{"compound": "ordered Zr0.5Ti0.5O2", "space_group": "Pc, #7", "system": "-0.75% uniaxial strain along [100]", "method": "PBE", "remark": "doubtful", "electron effective mass [m_e]": 1.84}
{"compound": "δ-niobium mononitride", "method": "LDA", "mean Fermi velocity [10⁵ m/s]": 9.102, "shear modulus (Hill average) [GPa]": 143.1, "Young's modulus (Hill average) [GPa]": 377.3, "elastic constant C11 [GPa]": 740.5, "elastic constant C12 [GPa]": 148.7, "elastic constant C44 [GPa]": 83.84, "observed": "shear modulus 165 GPa (Voigt average of elastic constants measured by neutron scattering), Young's modulus 400 GPa (sound velocity), C11 608 GPa (295 K, neutron scattering), C12 134 GPa (295 K, neutron scattering), C44 117 GPa (295 K, neutron scattering)"}